Simulation summary

- CsBa<sub>3</sub>I<sub>6</sub> (cesium barium iodide) in P2<sub>1</sub>/m: r2SCAN+rVV10 mean atomic volume 48 Å³ per atom
- Mg2ScSbO6 in R-3, (10-14) surface: r²SCAN specific surface energy 1.5 J/m2
- Ba<sub>2</sub>CuP<sub>2</sub> (barium copper phosphide) in C2/m, (100) face: r2SCAN+rVV10 workfunction 3.4 eV
- NiRh2O6 in P42/mnm: r²SCAN maximum local magnetic moment 0.87 Bohr magnetons, magnetic polarization J 0.27 T, abs((N_↑ − N_↓)/(N_↑ + N_↓)) at E<sub>F</sub> 64 %, magnetic energy difference ΔE = E<sub>other</sub> − E<sub>FM</sub> (lowest-energy other order) 5 meV per magnetic atom
- Mg<sub>4</sub>Zn<sub>2</sub>As<sub>3</sub>N<sub>9</sub> in Cmc2<sub>1</sub>: HSEsol mean atomic volume 12 Å³ per atom
- Nb<sub>15</sub>O<sub>37</sub> (niobium oxide) in C2/m: r²SCAN ΔE<sub>f</sub> -2.9 eV per atom
- calcium pyroantimonate in Fd-3m, ion: O, by: vacancy, directions: 1: a search for hops corrected in HSE06 (with a learned potential, which alone relaxed some or all structures) (remark: here with no correction for the supercell's size) O vacancy migration barrier along the lowest-energy path (HSE06) 4.41 eV
- In2Se3 in R3m: rev-vdW-DF2 mean atomic volume 28 Å³ per atom [measured: volume = 27.25 Å³/atom (diffraction)]
- ZnBe<sub>2</sub>Se<sub>3</sub> (zinc beryllium selenide) in Imm2: HSE theoretical band-gap energy 3.4 eV
- CuTiRuO<sub>6</sub> (copper titanium ruthenium oxide) in Pc: r²SCAN (remark: the magnetic order is undecided) maximum local magnetic moment 1.17 Bohr magnetons, magnetic polarization J 0.13 T
- MoZn4In8Sn3P16 in P-4m2: r²SCAN (remark: the magnetic order is undecided) total magnetic moment per atom 0.1 μB per atom
- Li<sub>2</sub>MgB<sub>4</sub>C<sub>4</sub> in C2/c: r2SCAN+rVV10 density ρ 2.33 g/cc, formation energy with respect to competing phases 9 meV atom⁻¹, E<sub>coh</sub> per atom 5.90 eV per atom
- BaSe3S4 in P3: r2SCAN+rVV10 G-modulus 8 GPa, E-modulus 20 GPa
- Ti-Cr compound TiCr<sub>2</sub> in I4/mmm: r²SCAN density ρ 5.91 g/cc, formation energy with respect to competing phases 73 meV atom⁻¹, E<sub>coh</sub> per atom 3.80 eV per atom, N(E<sub>F</sub>) 0.69 per eV per atom
- Na3GeTe3 in P21/c, interstitial H: the study of a defect (r2SCAN+rVV10, against HSE06's band edges) energy of formation of the defect with the Fermi energy at the gap centre, in the growth limit that favours it 1.53 eV, formation energy of H_i⁺ at the VBM 0.50 eV
- KMo<sub>4</sub>C<sub>14</sub>S<sub>8</sub> in P3: r2SCAN+rVV10 ΔE<sub>f</sub> -0.5 eV per atom